We ran DFT (r2SCAN) on PtAs (P-3m1) and found that its bulk resistivity at room temperature is 9.4 μΩ·cm.
When Zr2Al (I4/mcm) is calculated with DFT (r2SCAN), the ρab (phonon-limited, 300 K) is 52.04 μΩ·cm, the ρc (phonon-limited, 300 K) is 32.29 μΩ·cm, the electron-phonon coupling strength λ is 0.542 and the electronic mean free path ℓ at 300 K is 3.251 nm. In experiments on Zr2Al (phase not stated), the resistivity is 80 μΩ cm (293 K).
When Y2PtAu (Fm-3m) is calculated with hybrid DFT (HSE06) (remark: doubtful: it includes the strain energy of another functional's geometry), the E_form is -1.12 eV/atom.
When SrRu2GaAs (I4mm) is calculated with PET-OMat-S (machine-learned potential), the atomic volume is 19.8 A^3/atom.
When MoS2 (R-3m) is calculated with rVV10, the atomic volume is 18.4 A^3/atom. As measured, MoS2 (R3m) has a volume of 17.73 Å³/atom (diffraction).
We ran EV93 on CsYSTe (R3m) and found that its computed direct band gap is 2.395 eV.
We ran hybrid DFT (HSE06) on InFeBr6 (P-1) (remark: doubtful: the result may have an error that comes from the set-up or the analysis) and found that its highest spin moment of any atom is 4.090 μ_B.
When Pt2Si2S5O (Cm) is calculated with DFT (PBEsol), the electron effective mass is 0.49 mₑ.
When K2MnH5 (P4/mmm) is calculated with DFT (r2SCAN) (remark: not the ground state; doubtful: it relaxed to a cell whose proportions differ from the given one's by over 8%), the E_form is -0.21 eV/atom.
We ran HSEsol on AgNi5 (Pmmm) (remark: doubtful: the cell isn't fully relaxed) and found that its net magnetization is 0.72 μ_B/atom.
When YPdGa2Al4 (P4/mmm) is calculated with DFT (LDA), the E_form is -0.57 eV/atom.
We ran r2SCAN+rVV10 on SnTe2 (P-3m1) and found that its lowest optical phonon frequency at Γ (imaginary shown as negative) is 99.98 1/cm.
We ran hybrid DFT (HSE06) on AgAlS2 (R-3m) (uniaxially strained by -1.2% along [1-100]) and found that its strain averaged over the two transverse directions is 0.264 %.
When ZnLa2VO6 (R-3) is calculated with M06-SX, the highest spin moment of any atom is 0.979 μ_B.
When NaKSeS (P3m1) is calculated with PET-MAD-S 1.6 (machine-learned potential), the lowest optical phonon frequency at Γ (imaginary shown as negative) is 86.41 1/cm.
We ran DFT (r2SCAN) on BaHfN2 (I-42d) (remark: doubtful) and found that its electron effective mass is 0.84 mₑ.
We ran MACE-MPA-0 (machine-learned potential) on HfZrNiSi3 (Amm2) and found that its bulk modulus B0 is 125 GPa.
When CaTiIr2 (P4/mmm) is calculated with MACE-MPA-0 (machine-learned potential), the bulk modulus B0 is 142 GPa.
When YPd2Ge2 (I4/mmm) (+0.5% uniaxial strain along [100]) is calculated with DFT (PBEsol), the atomic volume is 17.8 A^3/atom.
When Na2AcLaSe4 (P2/m) is calculated with DFT (r2SCAN) (remark: without LO-TO splitting), the highest-frequency Γ mode without LO–TO splitting is 176 1/cm.
We ran PET-OMat-S (machine-learned potential) on Ga3B2As4Sb (Imm2) and found that its E_form is 0.02 eV/atom.
When ScGaN2 (R-3m) (external pressure of 5 GPa) is calculated with DFT (PBEsol), the computed bandgap energy is 1.37 eV.
We ran hybrid DFT (HSE06) on SrPbF6 (R-3) and found that its atomic volume is 22.4 A^3/atom. In the lab, SrPbF6 (P42/mmc) shows a volume of 15.20 Å³/atom (diffraction).
We ran DFT (PBEsol) on Ti2PtRe (P4/mmm) and found that its in-plane ρλ product is 12.04 10⁻¹⁶ Ω m² and its product of resistivity and electron mean free path along the c direction is 8.403 10⁻¹⁶ Ω m².